Simulation summary

Within r2SCAN, FrBiO3 [R-3, no. 148] is found to have an average volume per atom of 21.8 Å³ per atom.

HfVPt$_6$ [P4/mmm] was studied in r2SCAN, where its average volume per atom equals 15.5 Å³ per atom.

Ba$_2$Au$_4$SnSb$_3$ [P-4m2] was studied in r2SCAN+rVV10, where its average volume per atom equals 26.2 Å³ per atom.

Within r2SCAN+rVV10, K$_2$PbSnS$_4$ [Pmn2$_1$] is found to have an average volume per atom of 32.4 Å³ per atom.

Within r2SCAN, CaTaVIr$_2$ [I-4m2] is found to have an average volume per atom of 19.4 Å³ per atom.

Within r2SCAN+rVV10, C12H21ClO3Sn2 [P-1] is found to have an average volume per atom of 10.1 Å³ per atom.

Within r2SCAN, Li$_2$Sr$_3$Zn$_2$P$_4$ [P-3m1] is found to have an average volume per atom of 21.4 Å³ per atom.

Th2Ni17-type Gd$_2$Ni$_{17}$ was studied in r2SCAN, where its average volume per atom equals 12.3 Å³ per atom. Experimentally, it has a volume of 13.02 Å³/atom (diffraction).

Within r2SCAN+rVV10, CsNaAg2Cl4 [I222] is found to have an average volume per atom of 28.6 Å³ per atom.

Ba$_5$Bi$_2$OTe [P4/mmm] was studied in r2SCAN+rVV10, where its average volume per atom equals 38.8 Å³ per atom.

Mg$_2$CuAu [Fm-3m] was studied in r2SCAN, where its average volume per atom equals 16.3 Å³ per atom.

Ti3Rh2Ir [P4/mmm] was studied in r2SCAN, where its average volume per atom equals 14.8 Å³ per atom.

Within r2SCAN+rVV10, K3ReS4 [Cmc21, no. 36] is found to have an average volume per atom of 27.6 Å³ per atom.

Within r2SCAN, V$_8$WMo$_4$ [Cm] is found to have an average volume per atom of 14.2 Å³ per atom.

Tl$_3$Tm$_2$SbS$_6$ [C2/m] was studied in r2SCAN+rVV10, where its average volume per atom equals 25.1 Å³ per atom.

Within r2SCAN, Ba$_2$SrWN$_4$ [Pmn2$_1$] is found to have an average volume per atom of 21.4 Å³ per atom.

Within r2SCAN, Ta$_3$Mn$_2$ [P4/mmm] is found to have an average volume per atom of 14.9 Å³ per atom.

C$_8$H$_{16}$I$_4$O$_4$U [P2$_1$/c] was studied in r2SCAN+rVV10, where its average volume per atom equals 14.1 Å³ per atom.

Within r2SCAN+rVV10, LiCa2AcSe4 [P2/m] is found to have an average volume per atom of 27.1 Å³ per atom.

NiPd$_3$ [P6$_3$/mmc] was studied in r2SCAN, where its average volume per atom equals 14.2 Å³ per atom.

ZrAgAl [Pnma] was studied in r2SCAN, where its average volume per atom equals 18.6 Å³ per atom.

C$_{34}$H$_{26}$F$_2$N$_{10}$O$_4$Pd [P-1] was studied in r2SCAN+rVV10, where its average volume per atom equals 10.0 Å³ per atom.

LaAuS$_2$ [P2$_1$/m] was studied in r2SCAN+rVV10, where its average volume per atom equals 27.6 Å³ per atom.

Within r2SCAN, Cu2PS3 [Imm2] is found to have an average volume per atom of 17.3 Å³ per atom.

Within r2SCAN+rVV10, CsAgBaBr$_4$ [P2$_1$/m] is found to have an average volume per atom of 35.7 Å³ per atom.

Ca$_3$ScPd$_4$ [P4/mmm] was studied in r2SCAN, where its average volume per atom equals 20.6 Å³ per atom.

MnCr$_3$O$_8$ [Cmc2$_1$] was studied in r2SCAN+U, where its average volume per atom equals 10.4 Å³ per atom.

Within r2SCAN, Y$_3$CmV$_4$O$_{16}$ [C222] is found to have an average volume per atom of 13.5 Å³ per atom.

Pd$_5$PtIn$_6$ [Cmmm] was studied in r2SCAN, where its average volume per atom equals 17.5 Å³ per atom.

Ag3Zn [P63/mmc] was studied in r2SCAN, where its average volume per atom equals 16.4 Å³ per atom.

Within r2SCAN, LaZn$_2$Ga [Amm2] is found to have an average volume per atom of 20.4 Å³ per atom.

Within r2SCAN, Zn$_2$Ti$_2$SnO$_7$ [Cmc2$_1$] is found to have an average volume per atom of 13.7 Å³ per atom.